DFT results

Crystal; Space group; System; Theory; Remark; Result; experiment
Sn3Pb5O12; P1; -0.5% biaxial strain in the (001) plane; DD-r2SCANH+SOC; -; calculated min. direct gap 2.127 eV; -
CdHgSe2; R3m; -; Stillinger-Weber (force field); -; lowest optical phonon frequency at Γ (imaginary shown as negative) 36.54 cm-1; -
ordered Mg0.2Cd0.8Se0.4Te0.6; R3m; -; PET-OMat-S (machine-learned potential); -; volume 33.3 Å³ per atom; -
ZrRuAl2; F-43m; -; r²SCAN; -; "lowest optical phonon frequency at Γ (imaginary shown as negative) 165.7 cm-1; isotropic average of the lattice thermal conductivity tensor at room temperature 6.911 W/mK; Tr(κL)/3 at room temperature with zero isotopic mass variance 7.017 W/mK"; -
defect chalcopyrite MgGa2Se4; -; -; r²SCAN; -; "direction-averaged optical dielectric constant 5.830; static refractive index n(0) averaged over directions 2.414"; -
BeZn4STe4; I-4; -; rMGGAC; -; hole effective mass mh* harmonically averaged over directions 0.352 m0; -
In2O3; C2/m; -; HSE; -; volume 12.2 Å³ per atom; In2O3 (R-3c): volume 12.61 Å³/atom (diffraction)
ordered Mg0.25Cd0.25Zn0.5Te; I-4; -; SCAN; doubtful: it includes the strain energy of another functional's geometry; E_f -0.60 eV per atom; -
Sr8RuIr3; Pm-3m; +1% uniaxial strain along [111]; r²SCAN; -; "cell parameter a 7.226 Å; density ρ 6.069 g/cm^3; avg. NN distance rNN 3.119 Å; shortest Ru–neighbor distance in the first coordination shell 3.126 Å; longest Ru–X distance (X = first-shell neighbor) 3.168 Å; average Poisson strain -0.408 %"; -
pyrite-type MgO2; -; -3% biaxial strain in the (001) plane; GGA-PBEsol; without LO-TO splitting; highest-frequency Γ mode without LO–TO splitting 926 cm-1; -
L11 PtCu; R-3m; -; DFT-LDA; -; "density of states N(E) averaged over approximately EF ± 0.2 eV 0.406 states/eV per atom; Fermi velocity averaged over the Fermi surface 7.667 10⁵ m/s"; -
NbMo4Pt2Cu; P-4m2; -; GGA-PBEsol; -; "C33 470.9 GPa; C44 40.12 GPa; Poisson's ratio νH in the Hill approximation 0.364; vL (polycrystal) 5.362 km/s; transverse acoustic velocity vT in polycrystalline form 2.479 km/s; Debye temperature from elastic constants 336.4 K"; -
Bi2S2Se; C2/m; -; GLLB-SC; -; calculated VBM–CBM gap 1.72 eV; -
Ru3Ni2; Cmmm; -; HSE; without LO-TO splitting; highest-frequency Γ mode without LO–TO splitting 301 cm-1; -
RuGa2; Fddd; +2% biaxial strain in the (100) plane; HSE; -; calculated VBM–CBM gap 0.37 eV; unstrained RuGa2 (Fddd): optical gap 0.85 eV (300 K, direct)
HgHf2Ti; P4/mmm; -; r²SCAN; doubtful; density of states N(E) averaged over approximately EF ± 0.2 eV 0.992 states/eV per atom; -
MgLu2HfO6; R-3; -; DD-RSH-CAM; -; calculated min. direct gap 7.267 eV; -
ordered Sn0.125Ge0.25Si0.625; Pmm2; -3.6% biaxial strain in the (100) plane, other dimensions held; DFT-LDA; -; lowest optical phonon frequency at Γ (imaginary shown as negative) 57.80 cm-1; -
Rb2K2Sr3CaAs4; Fmm2; -; GGA-PBEsol; -; E_f -0.79 eV per atom; -
SrYIr4; F-43m; -; N12-SX; -; volume 18.5 Å³ per atom; -
PbO; Pmn2_1; on the lattice of SnO; r2SCAN+rVV10; -; "avg. NN distance rNN 2.227 Å; mean bond length between the Pb site and its 3 nearest neighbours 2.263 Å"; -
NiAs-type MgTe; -; -; DFT-LDA; without LO-TO splitting; highest-frequency Γ mode without LO–TO splitting 310 cm-1; -
Pb3SnSTe3; R3m; +1% uniaxial strain along [0001]; HSE; -; "calculated min. direct gap 0.938 eV; strain energy Es 0.296 meV/atom; tension-positive uniaxial stress 0.280 GPa"; -
Sc2In2YN5; C2/m; -; GAM; -; calculated min. direct gap 1.458 eV; -
CsBr; P63/mmc; started as wurtzite; r²SCAN; -; calculated VBM–CBM gap 4.65 eV; CsBr (Pm-3m): band gap 7.3 eV
AlGaN2; P4/nmm; 2 + 2 superlattice; r²SCAN; -; "isotropic average of the lattice thermal conductivity tensor at room temperature 19.59 W/mK; in-plane (⊥ c) lattice thermal conductivity at room temperature 21.25 W/mK; lattice contribution to the c-axis thermal conductivity at room temperature 16.26 W/mK; Tr(κL)/3 at room temperature with zero isotopic mass variance 19.70 W/mK"; -
ordered Mg0.5Hg0.5Te; Pmn2_1; on the lattice of MgCdTe2; BLYP; -; calculated min. direct gap 0.282 eV; -
anatase-type ZrO2; -; -; N12; -; volume 14.0 Å³ per atom; ZrO2 (P21/c): volume 11.74 Å³/atom (diffraction)
ScVF6; Fm-3m; -; GGA-PBEsol; -; "density of states N(E) averaged over approximately EF ± 0.4 eV 0.487 states/eV per atom; spin polarization near the Fermi level 100 %; GH 46.36 GPa; Young's modulus (Voigt–Reuss–Hill average) 121.3 GPa; highest phonon frequency at q = 0 for the cell used in the calculation 641.1 cm-1; highest spin moment of any atom 1.587 μB"; -
CdPbS2; P4/mmm; -; HSE; without LO-TO splitting; highest-frequency Γ mode without LO–TO splitting 172 cm-1; -
CaAgGeSi2; I4mm; -; PET-OMat-S (machine-learned potential); without LO-TO splitting; highest-frequency Γ mode without LO–TO splitting 273 cm-1; -
ScAlWO6; P312; -; PET-OMAD-S+D3(BJ) (machine-learned potential); -; "GH 90.39 GPa; Young's modulus (Voigt–Reuss–Hill average) 233.0 GPa; C11 353.9 GPa; C12 151.3 GPa; C13 119.7 GPa; C33 223.4 GPa"; -